First-principles data

compound & space group & system & theory & remark & result & experimental value \\
\hline
hexagonal Gd2O3 & P-3m1 & - & PBE0 & - & largest atomic spin magnetic moment 6.846 μ_B & - \\
VReSe4 & - & sheet & DFT-PBE & - & conduction band minimum below the vacuum level 4.19 eV & - \\
MoWSTe3 & Imm2, #44 & -2% biaxial strain parallel to (010) & DFT (LDA) & - & strain-induced change in total energy 11.24 meV per atom; direction-averaged in-plane stress σ_ip (positive for tension) -4.098 GPa & - \\
Al3P2N & - & atomically thin sheet & HSE06@PBE & - & calculated bandgap energy 2.71 eV & - \\
hafnium niobium vanadium oxide (HfNbV2O8) & P2, #3 & - & DFT-PBE & - & formation energy from the elements -2.66 eV per atom & - \\
titanium cobalt nickel silicide (TiCoNiSi6) & P3m1, #156 & uniaxial strain ∥ [1-100]: +2%, transverse dimensions constant & AM05 & doubtful: the average over energy may be far from the value at the Fermi level itself, and can even change the other way & electronic density of states near the Fermi level (within about 0.2 eV) 0.261 states/eV per atom & - \\
AlB5P6 & Cm & - & GFN1-xTB (tight binding) & - & bulk modulus B_0 135 GPa & - \\
cubic TiBaO3 & - & starting from the Pm-3m structure & MACE-MPA-0 (machine-learned potential) & - & V/N 13.1 Å^3/atom & volume 12.86 Å³/atom (diffraction) \\
GeSiO4 & I4_1md, #109 & -0.5% biaxial strain parallel to (001) & CHGNet 0.3.0 (machine-learned potential) & - & V/N 8.8 Å^3/atom & - \\
gallium aluminum arsenide (Ga3AlAs4) & P3m1, #156 & uniaxial strain ∥ [0001]: +0.75% & GFN1-xTB (tight binding) & - & V/N 23.5 Å^3/atom & - \\
hafnium phosphide (Hf2P) & P-62m, #189 & (0001) in-plane biaxial strain of +3%, no out-of-plane cell relaxation & PW91 & - & electronic density of states near the Fermi level (within about 0.2 eV) 0.858 states/eV per atom & - \\
cesium potassium palladium bromide (CsKPdBr4) & Pmmm, #47 & - & DFT (r2SCAN) & doubtful: it includes the strain energy of another functional's geometry & formation energy from the elements -1.47 eV per atom & - \\
hexagonal CoS & - & - & PET-OMat-S (machine-learned potential) & without LO-TO splitting & highest optical phonon frequency at Γ 333 cm⁻¹ & - \\
lead titanium tin oxide (PbTi2SnO6) & P4/mmm, #123 & - & PBE+rVV10L & doubtful & average electron effective mass 0.66 m₀ & - \\
HfSiO4 & Cmmm, #65 & - & rev-vdW-DF2 & - & V/N 10.2 Å^3/atom & HfSiO4 (I41/amd): volume 10.73 Å³/atom (diffraction) \\
Ga2SeS & P-6m2, #187 & uniaxial strain ∥ [1-100]: +2% & GLLB-SC & - & hole conductivity effective mass (directional harmonic mean) 0.348 m₀ & - \\